Formula	Space group	System	Theory	Remark	Result	expt.
monoclinic Zr2VS4Te2	Cm	shear strain of +4.5% between the [010] and [001] directions	r2SCAN+D3(BJ)	-	⟨d_NN⟩ 2.538 angstrom; distance from sulfur to the closest atom in its first coordination shell 2.359 angstrom; maximum first-shell bond length around sulfur 2.573 angstrom	-
AlGaS2Se	Cmc21	-	PBEsol+D3(BJ)	-	orientationally averaged effective hole mass (harmonic average) 0.889 m0	-
trigonal La2Au6Tl	P-3m1	-	LDA	-	volume per atom 22 A^3/atom	-
Fe7Au9	I4/mmm	-	SevenNet-0 (machine-learned potential)	not the ground state	formation energy from the elements 0.2 eV per atom	-
CrMnSe4	C2/m	-	PBEsol	-	magnetic moment per atom 0.9 Bohr magnetons per atom	-
Hg2Cd3S4Se	I-4m2	-	PBEsol	doubtful: the gap is so narrow that the bands may be inverted	electron band mass 0.03 m0	-
tetragonal NiRh3Co4	P4mm	uniaxially strained by -0.75% along [110]	PBEsol	-	volume per atom 12 A^3/atom	-
KInTe	Cmcm	-	PBEsol	-	wavenumber of the lowest-lying optical phonon at the Brillouin zone centre (negative if imaginary) 42.33 cm-1	-
tetragonal PbO2	I4_1/amd	biaxially strained by +1% in the (100) plane	PBEsol	-	volume per atom 16 A^3/atom	unstrained PbO2 (P42/mnm): volume = 13.88 Å³/atom (diffraction)
monoclinic SrSnP2O8	C2/m	-	SevenNet-l3i5 (machine-learned potential)	-	incompressibility 65 GPa	-
monoclinic Y2Zr2Se7	C2/m	-	optPBE-vdW	doubtful	electron band mass 1.16 m0	-
rhombohedral K2ScTlI6	R3	-	BLYP	doubtful: it includes the strain energy of another functional's geometry	formation energy from the elements -1.5 eV per atom	-
Sn4GeSi3	P3m1	-	MACE-MPA-0 (machine-learned potential)	-	Hill shear modulus 21.91 GPa; Hill Young's modulus E_H 57.94 GPa; elastic stiffness coefficient c11 68.42 GPa; elastic stiffness coefficient c12 34.49 GPa; elastic stiffness coefficient c13 45.65 GPa; elastic stiffness coefficient c33 128.9 GPa	-
Ti4Mo3	Cm	at 5 GPa	HSE06	-	computed bandgap energy 0.0 eV	-
monoclinic CaCoF5	C2/m	-	PBEsol	-	maximum atom-resolved spin moment 3.039 μ_B	-
tetragonal Ga5Al2Sb7	I-4m2	uniaxially strained by +2.4% along [001], zero transverse strain	r2SCAN	-	orientationally averaged effective hole mass (harmonic average) 0.083 m0; strain energy 4.265 meV/atom; applied uniaxial stress (σ > 0 for tension) 2.015 GPa	-